Li₃In₃Bi₂ (#166), (10-17)-oriented surface by r²SCAN → work function φ 3.73 eV
AgPdNbO4 (Pca21) by r²SCAN → ρ 7.07 g/cc, formation energy ΔEcp relative to the most competing phases 43 meV atom⁻¹, E_coh per atom 5.16 eV per atom
In₈C (#166) by r²SCAN → volume per atom 24.8 Å³ per atom
Tl₂NiGeO₄ (#2) by r²SCAN+U → volume per atom 16.6 Å³ per atom
Li₃CoFeS₄ (#8) by r²SCAN → net spin moment 0.00 Bohr magnetons per atom
Li₅NbO₄ (#62) by r²SCAN → net spin moment 0.00 Bohr magnetons per atom
MoMn₄Fe₃ (#166), (0001)-oriented surface by r²SCAN → surface energy σ 2.06 J m-2
ScTa₆Ge (#51) by r²SCAN → ρ 13.56 g/cc, formation energy ΔEcp relative to the most competing phases 42 meV atom⁻¹
NiOsO₃(OH) (#6) by r²SCAN+U → maximum on-site magnetic moment 1.61 Bohr magnetons, volume magnetization μ0M 0.15 T, absolute DOS spin polarization at EF 8 %, E(lowest non-FM order) − E(FM) -139.6 meV per magnetic atom
MnSe₂ (#58) by r²SCAN → bulk modulus B0 53 GPa; vs expt.: MnSe2 (Pa-3): bulk modulus 56.1 GPa (powder, synchrotron X-ray diffraction in a diamond-anvil cell)
Nb₆NiCu (#200), (201)-oriented surface by r²SCAN → work function φ 4.06 eV
Cu₄IrO₄ (#87) by r²SCAN → calculated band gap Eg 0.00 eV
Hf4CrFeAl6 (P-3m1) by r²SCAN → calculated band gap Eg 0.00 eV
Zn₂SnSb₂ (#63), (130)-oriented surface by r²SCAN+rVV10 → work function φ 4.15 eV
Ag3VO4 (R-3) by r²SCAN → ρ 6.53 g/cc, formation energy ΔEcp relative to the most competing phases 64 meV atom⁻¹, E_coh per atom 4.28 eV per atom
BaSnRuO₅ (#2) by r²SCAN → maximum on-site magnetic moment 0.92 Bohr magnetons, volume magnetization μ0M 0.00 T
Au₂AlP₃S₁₂ (#111) by r²SCAN → high-frequency dielectric constant ε∞ (r2SCAN) 4.25
VSe (#194) by HSE06+D3 → ΔHf -1.39 eV per atom
Cu₃As₂ (#113) by r²SCAN+rVV10 → ρ 6.90 g/cc, E_coh per atom 3.67 eV per atom, electronic density of states at the Fermi level N(EF) 0.406 per eV per atom
LuMgHf₂O₅N (#4) by r²SCANh → net spin moment 0.00 Bohr magnetons per atom
KSrRhNbO6 (Fdd2) by r²SCAN → volume per atom 12.4 Å³ per atom
MnFeRu2 (Pmm2) by r²SCAN → net spin moment 0.00 Bohr magnetons per atom
GeVO₄ (#113) by r²SCAN+U → ρ 5.43 g/cc, formation energy ΔEcp relative to the most competing phases 1 meV atom⁻¹
CuAlSi₂N₄ (#82), (101)-oriented surface by r²SCAN (remark: may be polar) → surface energy σ 2.54 J m-2
HC(NH₂)₂FeS₂ (#2) by r²SCAN+rVV10 → ρ 2.04 g/cc, formation energy ΔEcp relative to the most competing phases 59 meV atom⁻¹, E_coh per atom 3.98 eV per atom
Fe₇Co₈In (#221) by r²SCAN → bulk modulus B0 196 GPa
NaCdInBi2 (P2/m) by r²SCAN+rVV10 → volume per atom 32.2 Å³ per atom
MnFe3F10 (P2/c) by r²SCAN+U → volume per atom 13.2 Å³ per atom
Ba₂C₃ (#12) by r²SCAN → net spin moment 0.00 Bohr magnetons per atom
Ni₂IrO₅ (#14) by r²SCAN+U → ρ 8.21 g/cc, formation energy ΔEcp relative to the most competing phases 63 meV atom⁻¹, electronic density of states at the Fermi level N(EF) 0.41 per eV per atom
InZrSbO6 (P-1) by r²SCAN+rVV10 → ΔHf -2.43 eV per atom
Ti₄In₃B₂ (#187) by r²SCAN → volume per atom 16.0 Å³ per atom